formula & space group & case & method & remark & result & measured \\
\hline
MAX-phase Nb₂CGa & - & - & r²SCAN & - & lowest optical phonon at the zone centre (negative if imaginary) 83.16 cm⁻¹ & - \\
TaNbWC₃ & P-62m, hexagonal & - & RPBE & - & density of states within about 0.4 eV of the Fermi level 0.470 states/eV per atom & - \\
WSnMo2Te8 & P3m1 & - & r²SCAN & doubtful: it includes the strain energy of another functional's geometry & formation energy -0.11 eV per atom & - \\
scandium oxide & R3m, rhombohedral & at 4 GPa & PET-MAD-S 1.6 (machine-learned potential) & - & enthalpy relative to the R-3c structure 122.2 meV/atom & - \\
W₅Co₃Pt₂ & P4/mmm, tetragonal & +4.5% shear strain between [001] and [100] & rSCAN & - & density of states within about 0.2 eV of the Fermi level 0.611 states/eV per atom & - \\
PdIn & Pm-3m, cubic & - & PBEsol & - & lattice constant a 3.249 Å; density 10.71 g/cm³; mean distance to the nearest neighbour 2.814 Å; shortest distance from Pd to its first shell of neighbours 2.814 Å; longest distance from Pd to its first shell of neighbours 2.814 Å & a = 3.22 Å (CsCl type) \\
Ge₇SeTe₆ & R3, rhombohedral & -3.6% biaxial strain in the (0001) plane & PBEsol & doubtful: it relaxed to a cell whose proportions differ from the given one's by over 8% & computed band gap 0.00 eV & - \\
Na2Mn3NbO8 & R-3m & - & RPBE+U & not the ground state & net magnetic moment 0.86 μB per atom & - \\
NiAs-type aluminum arsenide & P6₃/mmc, hexagonal & - & PBEsol & - & volume 18.0 Å³ per atom & AlAs (F-43m): volume = 22.67 Å³/atom (diffraction) \\
K₃RbSeTe₄ & Ima2, orthorhombic & - & PBE & doubtful & hole mass (harmonic mean over directions) 3.010 m_e & - \\
TiPdTe₄ & P2/m, monoclinic & - & SevenNet-0 (machine-learned potential) & doubtful: it includes the strain energy of another functional's geometry & formation energy -0.53 eV per atom & - \\
HfSnO₄ & Cmmm, orthorhombic & -0.5% uniaxial strain along [001] & PET-OMat-S (machine-learned potential) & - & energy relative to the unstrained cell 0.326 meV/atom; uniaxial stress, positive in tension -1.660 GPa & - \\
ScGa₂AlO₆ & Cm, monoclinic & at 10 GPa & LDA & - & mean electron effective mass 0.35 electron masses & - \\
BaScGeH & P-6m2, hexagonal & - & PET-MAD-S 1.6+D3(BJ) (machine-learned potential) & without LO-TO splitting & highest zone-center phonon frequency 844 cm⁻¹ & - \\
ordered Ge₀.₂₅Si₀.₇₅ & R3m, rhombohedral & at 1 GPa & PBE & without LO-TO splitting & highest zone-center phonon frequency 488 cm⁻¹ & Ge0.25Si0.75 (diamond-type random alloy, Fd-3m): highest zone-centre phonon = 502 cm⁻¹ (film, 300 K, Raman scattering) \\
D022 TaPd₃ & I4/mmm, tetragonal & - & rev-vdW-DF2 & - & density of states within about 0.2 eV of the Fermi level 0.381 states/eV per atom; mean Fermi velocity 5.123 10⁵ m/s & - \\